Mg3ZnSe4 (P-43m) was studied in AM05, where its bulk modulus equals 50 GPa. SnSi2Ge3 (P3m1) (-1.5% biaxial strain in the (0001) plane, other dimensions held) was studied in MS0, where its energy relative to the unstrained cell equals 7.542 meV/atom and its mean in-plane stress, positive in tension equals -3.106 GPa. Ca2MgTeS2 (C2/c) was studied in r2SCAN+D3(BJ)-ATM (remark: doubtful: it includes the strain energy of another functional's geometry), where its formation energy equals -1.98 eV/atom. NbPd (Pmma) (on the lattice of VPd) was studied in MACE-MPA-0 (machine-learned potential), where its lowest optical phonon at the zone centre (negative if imaginary) equals 79.11 cm⁻¹. Within TM, NbMo2 (Cmcm) (at 2 GPa) is found to have a volume of 16.1 Å³/atom. Within SevenNet-l3i5 (machine-learned potential), YHfZr (P3m1) is found to have a bulk modulus of 75 GPa. Mn2CoSn (F-43m) (-2.4% uniaxial strain along [111]) was studied in optB88-vdW, where its density of states within about 0.2 eV of the Fermi level equals 1.343 states/eV per atom, its mean Fermi velocity equals 2.004 10⁵ m/s, its spin polarisation near the Fermi level equals -54.61 % and its largest spin moment on one atom equals 3.093 μB. Within DFT (PBEsol), Mg3HfZr2N6 (C2/m) is found to have a hole mass (harmonic mean over directions) of 0.475 m_e, a shear modulus (Hill average) of 133.5 GPa, a Young's modulus (Hill average) of 324.1 GPa, a highest zone-centre vibration of the computed cell of 632.0 cm⁻¹, a Poisson's ratio (Hill average) of 0.214 and a longitudinal speed of sound in a polycrystal of 7.589 km/s. Within DD-r2SCANH, HgSnF6 (R-3) is found to have a calculated band gap of 7.31 eV. Within DFT-LDA, BeCd3Te4 (I-42m) (remark: doubtful: it includes the strain energy of another functional's geometry) is found to have a formation energy of -0.32 eV/atom. Within r2SCAN+rVV10, Sn2TiTe6 (R-3) (remark: without LO-TO splitting) is found to have a highest zone-center phonon frequency of 228 cm-1. Na2AgP (Cmcm) was studied in mBJ (remark: doubtful), where its hole mass (harmonic mean over directions) equals 0.556 m_e. Ag4SnSb (P4mm) was studied in DFT (PBEsol), where its lattice constant a equals 4.202 Å, its lattice constant c equals 6.804 Å, its density equals 9.289 g/cm³ and its mean distance to the nearest neighbour equals 2.803 Å. Within MACE-MPA-0 (machine-learned potential), TiTa2Ru5Al2 (P4/mmm) is found to have a shear modulus (Hill average) of 100.8 GPa, a Young's modulus (Hill average) of 263.0 GPa, an elastic constant C11 of 354.9 GPa, an elastic constant C12 of 151.4 GPa, an elastic constant C13 of 154.9 GPa and an elastic constant C33 of 379.6 GPa. Sc2SSe2 (Immm) was studied in PET-OMat-S+D3(BJ) (machine-learned potential), where its bulk modulus equals 59 GPa. Au2AsPSe8 (P1) was studied in HSE06+D3(BJ), where its calculated smallest direct gap equals 1.521 eV. Within MACE-MPA-0 (machine-learned potential), ZnBe4Se2Te3 (I-4m2) is found to have a lowest optical phonon at the zone centre (negative if imaginary) of 50.47 cm⁻¹. W2SiP (P4mm) was studied in HSE06 hybrid DFT, where its volume equals 13.8 Å³/atom. SrLaNi4 (F-43m) was studied in PET-OMat-S (machine-learned potential), where its shear modulus (Hill average) equals 27.56 GPa, its Young's modulus (Hill average) equals 74.78 GPa, its elastic constant C11 equals 114.4 GPa, its elastic constant C12 equals 73.18 GPa, its elastic constant C44 equals 33.50 GPa and its Poisson's ratio (Hill average) equals 0.357. K2ZnGeCl6 (R3) (-1.5% biaxial strain in the (10-10) plane) was studied in HSE06 hybrid DFT, where its volume equals 33.6 Å³/atom. Within HSE06 hybrid DFT, NiIn2 (P4/mmm) is found to have a lowest optical phonon at the zone centre (negative if imaginary) of 76.42 cm⁻¹. Within DFT (PBEsol), Li2MgGeSe3S (P1) (remark: doubtful) is found to have a mean electron effective mass of 0.67 m_e. MnGeN2 (P63/mmc) was studied in HSE06 hybrid DFT, where its calculated band gap equals 0.00 eV. Experimentally, MnGeN2 (Pna21) has a band gap of 2.5 eV (powder, diffuse reflectance). Within HSE06 hybrid DFT, CdZnSeTe (I212121) (at 2 GPa) is found to have a longest distance from Cd to its first shell of neighbours of 2.768 Å and a change in volume of -3.701 %.